DFT results

With HSE06, we obtain for Nowotny–Juza LiCdP a volume of 18.8 Å³ per atom.

Calculations on trigonal BiTeI (bismuth telluroiodide) [P3m1] with OFR2 yield a formation energy of -0.38 eV per atom. Experimentally, it has a formation enthalpy of -82.58 kJ/mol (298 K, EMF data of Aliev and Babanly 2008).

With OFR2, we obtain for rocksalt zirconium carbide [Fm-3m] a formation energy of -1.05 eV per atom. In the lab, it shows a formation enthalpy of -1.04 eV/atom.

Calculations on tetragonal Cd12Ge17B8O58 [P-4] with HSE06+D3 yield a volume of 10.9 Å³ per atom. As measured, it has a volume of 11.02 Å³/atom (293 K, diffraction).

With revPBE+D3, we obtain for monoclinic Pb2VO2(SeO3)2Cl [P2_1] (remark: D3 may have made this false) a formation energy of -1.30 eV per atom.

Calculations on tetragonal Tl6SI4 [P4/mnc] (using the r2SCAN-rVV10 relaxed structure) with G₀W₀@HSE06 yield a computed least direct gap of 2.68 eV. In the lab, it shows a band gap of 2.04 eV (direct).

With vdW-DF2, we obtain for cristobalite-type boron phosphate a formation energy of -2.33 eV per atom.

Calculations on monoclinic LaVI5O16 [P2_1/c] with HSE06 yield a computed band gap of 3.74 eV.

Calculations on hauerite (MnS2) [Pa-3] with r2SCAN yield an elastic constant C66 of 37.7 GPa.

With HSE06+D3, we obtain for orthorhombic AlOCl (aluminum oxychloride) [Pmmn] a formation energy of -2.57 eV per atom. Measurements on AlOCl (Pmmn) find a formation enthalpy of -794.8 kJ/mol (powder, 298 K, solution calorimetry).

With revPBE, we obtain for Pd2Ga [Pnma] a volume of 15.3 Å³ per atom. Experimentally, Pd2Ga (Pnma) has a volume of 14.54 Å³/atom (diffraction).

With QSGW, we obtain for monoclinic Li2In2SiS6 [Cc] (r²SCAN-relaxed geometry) a computed least direct gap of 4.48 eV. Experiment gives it a band gap of 3.61 eV.